crystal; symmetry; system; theory; remark; result; measured
ordered Zr0.25Hf0.75N; I4/mmm, No. 139; -; DFT-r2SCAN; -; room-temperature resistivity 16.6 uOhm cm; -
PbCdCu2S2Se2; Fmm2, No. 42; -; DFT-r2SCAN; -; electronic DOS in a window of about ±0.2 eV centered on the Fermi energy 0.225 states/eV per atom; -
BSi2P; I-42d, No. 122; 8 GPa; DFT-HSE06; -; theoretical minimum vertical band gap 0.915 eV; -
ZnRb2SiTe4; I-42m, No. 121; -; DFT-HSE06; -; volume per atom 34.8 Å³ per atom; -
RhPCl2; P3m1, No. 156; -; r2SCAN+D3(BJ); -; "cell parameter a 3.456 Å; cell length c 7.615 Å; ρ_calc 4.316 g/cm^3; mean nearest-neighbour distance 2.210 Å; mean nearest-neighbour distance of Cl 2.289 Å"; -
Al2CuPt3; P3m1, No. 156; -; DFT-HSE06; -; bulk elastic modulus 168 GPa; -
SbScF6; R-3, No. 148; -; EV93; -; "average high-frequency dielectric constant 2.646; n_avg (long-wavelength limit, mean over directions) 1.627; refractive index difference n_e − n_o 0.022"; -
In4AlP5; Imm2; -; PET-OMAD-S (machine-learned potential); -; "shear modulus (VRH average) 32.05 GPa; E_Hill 83.07 GPa; largest normal-mode wavenumber at the simulation cell's Brillouin-zone center 407.3 cm-1; VRH Poisson's ratio 0.296; empirically estimated Vickers hardness 4.839 GPa; longitudinal acoustic velocity (polycrystalline average) 5.023 km/s"; -
AgCu2Sr3As3; R32, No. 155; -; DFT-HSE06; -; E_f -0.89 eV atom⁻¹; -
Mo2TaHf; P4/mmm, No. 123; -; DFT-HSE06; -; "electronic DOS in a window of about ±0.2 eV centered on the Fermi energy 1.049 states/eV per atom; mean magnitude of the group velocity on the Fermi surface 5.148 10⁵ m/s"; -
RhRuTiGe; F-43m, No. 216; using the MnRuRhGe cell parameters; WC; -; "electronic DOS in a window of about ±0.2 eV centered on the Fermi energy 1.203 states/eV per atom; mean magnitude of the group velocity on the Fermi surface 1.949 10⁵ m/s"; -
BeHgMgTe3; Imm2; -; DFT-PBEsol; -; "polycrystalline transverse sound velocity 1.694 km/s; θ_D^el 183.0 K"; -
WTi2Si6; C222; on the lattice of WMo2Si6; DFT (LDA); -; electronic DOS in a window of about ±0.2 eV centered on the Fermi energy 0.296 states/eV per atom; -
GaScSe2Te; Imm2, No. 44; -; DFT-PBEsol; -; "electronic DOS in a window of about ±0.4 eV centered on the Fermi energy 0.302 states/eV per atom; ΔE_mix vs. Immm Sc2Se2Te and Immm Ga2Se2Te 74.67 meV/atom"; -
HgZn2CdSeTe3; Cm, No. 8; -; DFT-r2SCAN; -; lowest zone-center optical phonon frequency (negative if imaginary) 22.97 cm-1; -
RuScMg; P-62m, No. 189; -; vdW-DF3-opt1; -; theoretical electronic band gap 0.00 eV; -
ordered Sc0.5Al0.5N; P-4m2, No. 115; (001) biaxial strain, ε = -1%; DFT-PBEsol; -; "lowest zone-center optical phonon frequency (negative if imaginary) 262.3 cm-1; isotropic average of the lattice thermal conductivity tensor at 300 K 85.61 W m-1 K-1; in-plane (⊥ c) lattice thermal conductivity at 300 K 99.89 W m-1 K-1; c-axis component of the lattice thermal conductivity tensor at 300 K 57.06 W m-1 K-1; average κ_L at 300 K (isotopically pure) 85.67 W m-1 K-1"; -
Sn3GeSi2; P-1; -; DFT-r2SCAN; -; "electronic DOS in a window of about ±0.4 eV centered on the Fermi energy 0.061 states/eV per atom; largest normal-mode wavenumber at the simulation cell's Brillouin-zone center 407.1 cm-1; ΔE_mix vs. Imma Ge2Si and Imma Sn2Si 10.20 meV/atom"; -
MnPtNi4; Cmmm; +1.5% uniaxial strain along [100]; HSE12s; -; volume per atom 13.5 Å³ per atom; -
ZnAg2GeTe4; I-42m, No. 121; -; DFT (LDA); -; electronic DOS in a window of about ±0.2 eV centered on the Fermi energy 0.140 states/eV per atom; -
ordered Ta0.5Nb2.5Fe; I4/mmm, No. 139; -; DFT-HSE06; -; lowest zone-center optical phonon frequency (negative if imaginary) 99.91 cm-1; -
Nb6CN5; Amm2; -; r2SCAN+SOC; -; electronic DOS in a window of about ±0.4 eV centered on the Fermi energy 0.123 states/eV per atom; -
TiPbO3; P21/m, No. 11; -; PET-MAD-S 1.6 (machine-learned potential); -; volume per atom 15.3 Å³ per atom; TiPbO3 (P4mm): volume = 12.68 Å³/atom (298 K, diffraction)
ilmenite-type PbCaO3; -; -; HISS+SOC; -; volume per atom 14.1 Å³ per atom; -
MoTi2; I4/mmm, No. 139; -; OFR2; -; "electronic DOS in a window of about ±0.2 eV centered on the Fermi energy 1.618 states/eV per atom; mean magnitude of the group velocity on the Fermi surface 2.614 10⁵ m/s"; -
TiZnAg2S3Te; Cm, No. 8; -; MACE-MPA-0+D3(BJ) (machine-learned potential); without LO-TO splitting; highest optical phonon frequency at Γ 378 cm-1; -
ZnLiSr; P4/nmm, No. 129; -; AM05; -; electronic DOS in a window of about ±0.2 eV centered on the Fermi energy 0.820 states/eV per atom; -
SnCd2GeAs4; I-42m, No. 121; -; DFT-HSE06; -; theoretical electronic band gap 0.00 eV; -
Zn6TiSc2; P6/mmm, No. 191; -; MS-PBEl; doubtful: it includes the strain energy of another functional's geometry; E_f -0.33 eV atom⁻¹; -
Al2CS; P-4m2, No. 115; -; DFT-r2SCAN; without LO-TO splitting; highest optical phonon frequency at Γ 720 cm-1; -
Pt6GaSb; Fm-3m; -; SG4; -; lowest zone-center optical phonon frequency (negative if imaginary) -50.79 cm-1; -
ZnMgCdSSe2; Cc, No. 9; -; DFT-PBEsol; -; bulk elastic modulus 58 GPa; -